In₄As₃Sb (space group #25) / PET-MAD-S 1.6 (machine-learned potential) / average volume per atom 29.9 Å³ per atom
La₄S₂TeSeH₄ (space group #12), +1.5% isotropic strain within the (010) plane / HSE / theoretical band gap 2.78 eV
Ti2RuPtGa2 (space group P-6m2) / r²SCAN / near-Fermi-level density of states (DOS, window half-width ≈ 0.2 eV) 0.542 states/eV per atom / direction-averaged Drude plasma frequency 4.519 eV / ab-plane unscreened plasma frequency 4.306 eV / unscreened plasma frequency along c 4.919 eV / ⟨ρλ⟩ (orientational average) 11.57 10⁻¹⁶ Ω m² / ab-plane ρ × λ 13.37 10⁻¹⁶ Ω m²
Au2Ga2S3Se (space group P3m1), at 3 GPa / r2SCAN+D3(BJ) (remark: without LO-TO splitting) / highest optical phonon frequency at Γ 354 1/cm
SrEuCu₂As₂ (space group #164), with the lattice vectors of SrCaCu₂As₂ / GGA-PBEsol / theoretical band gap 0.00 eV
tellurium trioxide (TeO₃) (space group #182) / PBEsol+D3(BJ) / average volume per atom 10.7 Å³ per atom; vs expt.: TeO3 (R-3c): volume = 11.35 Å³/atom (diffraction)
Ru₃ZnGa₂ (space group #123) / HSE / average volume per atom 13.4 Å³ per atom
Ba2LaTaO6 (space group R-3), -1% biaxial strain in the (0001) plane / r2SCAN+D3(BJ)-ATM / average volume per atom 15.9 Å³ per atom
diphosphorus triselenide (P₂Se₃) (space group #164) / rev-vdW-DF2 / theoretical band gap 0.16 eV
barium metatantalate (BaTa₂O₆) (space group #162) / PET-OMAD-S (machine-learned potential) / average volume per atom 15.5 Å³ per atom
BaIrNiCu (space group #160), +0.8% isotropic strain within the (0001) plane / r²SCAN / near-Fermi-level density of states (DOS, window half-width ≈ 0.2 eV) 0.555 states/eV per atom / ΔE vs. the undeformed cell 2.479 meV atom⁻¹ / mean in-plane normal stress in the tension-positive convention 2.321 GPa
TiAu₂ (space group #139), (100) plane strained biaxially by +2.4%, remaining dimensions unchanged / LDA / net magnetic moment μ 0.11 μ_B/atom
Cs₆OPo₂ (space group #164) / GGA-PBEsol / theoretical E_g (direct) 1.571 eV
PbCd₃Te₄ (space group #8) / GGA-PBEsol / effective mass of electrons 0.20 m0
Na3Sr3AsSb2 (space group P-62m) / r²SCAN / hole effective mass (harmonic mean over directions) 0.293 m0
TiTaAlC (space group #187) / r²SCAN / formation energy from the elements -0.77 eV atom⁻¹
ZrCuSn (space group #186), +1.5% isotropic strain within the (0001) plane / HSE / ΔE vs. the undeformed cell 6.139 meV atom⁻¹ / mean in-plane normal stress in the tension-positive convention 3.477 GPa
MnTeF (space group P3m1), on the lattice of MnSeF / LDA / net magnetic moment μ 1.40 μ_B/atom
NaScBi₂O₆ (space group #146), (0001) plane strained biaxially by +3%, remaining dimensions unchanged / r2SCAN+D3(BJ) (remark: doubtful) / mean high-frequency relative permittivity 6.198 / directionally averaged long-wavelength refractive index 2.490
CsRb₂KS₂ (space group #115), uniaxial [100] strain of +1.2% / PET-OMat-S+D3(BJ) (machine-learned potential) / ΔE vs. the undeformed cell 0.324 meV atom⁻¹ / stress along the uniaxial loading direction (positive for tension) 0.214 GPa
dizirconium carbide (Zr₂C) (space group #166) / HSEsol / near-Fermi-level density of states (DOS, window half-width ≈ 0.2 eV) 0.407 states/eV per atom / mean Fermi velocity ⟨v_F⟩ 5.122 10⁵ m/s
BaIr₂Cu (space group #160) / HISS / theoretical band gap 0.00 eV
MgRhZn (space group #38) / rev-vdW-DF2 (remark: doubtful: it includes the strain energy of another functional's geometry) / formation energy from the elements -0.42 eV atom⁻¹
L11 PtCu, (112̄0) plane strained biaxially by +4.5%, remaining dimensions unchanged / HSE (remark: without LO-TO splitting) / highest optical phonon frequency at Γ 164 1/cm